We ran PET-OMat-S (machine-learned potential) on ZrCrN2 (P-3m1) (remark: not the ground state) and found that its elastic constant C44 is 120.4 GPa.
Experiment gives RuTa (P4/mmm) a volume of 15.37 Å³/atom (diffraction). When tetragonal RuTa is calculated with GGA-PBE, the volume is 16 Å³ per atom.
When FeInO3 (P63/mmc) (-2% biaxial strain parallel to (0001)) is calculated with GGA-PBEsol, the net moment is 0.5 μB per atom.
In experiments on CaO3Ti (orthorhombic perovskite, Pnma), the smallest direct gap is 3.5 eV (Gamma-Gamma, approximate). We ran GW (G0W0@PBE) on cubic CaO3Ti (Pm-3m) and found that its calculated smallest direct gap is 3.877 eV.
We ran DFT-LDA on Mo2Se3Te (P3m1) (-0.75% biaxial strain in the (0001) plane) and found that its hole mass (harmonic mean over directions) is 1.357 m_e, its energy relative to the unstrained cell is 1.715 meV/atom and its mean in-plane stress, positive in tension is -1.667 GPa.
When YScV2Si4S4 (I4mm) (+2.4% biaxial strain in the (001) plane, other dimensions held) is calculated with DFT-LDA, the density of states within about 0.4 eV of the Fermi level is 0.492 states/eV per atom.
When In2NSb (P-4m2) is calculated with GGA-PBE, the energy of formation is 0.3 eV per atom.
When ordered Ge0.75Si0.25O2 (P2/m) is calculated with rigid-ion Morse (force field), the volume is 9 Å³ per atom.
We ran GGA-PBEsol on Ce2HfO6 (Immm) (+3% axial strain in the [100] direction) and found that its lattice constant a is 3.857 Å, its lattice constant b is 5.258 Å, its lattice constant c is 10.97 Å, its density is 8.284 g/cm³, its mean distance to the nearest neighbour is 2.219 Å and its shortest distance from O to its first shell of neighbours is 2.164 Å.
When O8Ti3V (Cmmm) is calculated with GGA-PBEsol, the largest spin moment on one atom is 0.823 μB.
When ordered Sn0.125Ge0.125Si0.75 (P3m1) is calculated with PET-MAD-S 1.6 (machine-learned potential), the energy of formation is 0.1 eV per atom.
When PbSb2Sn (R3m) is calculated with optB88-vdW, the density of states within about 0.2 eV of the Fermi level is 0.524 states/eV per atom and the mean Fermi velocity is 9.285 10⁵ m/s.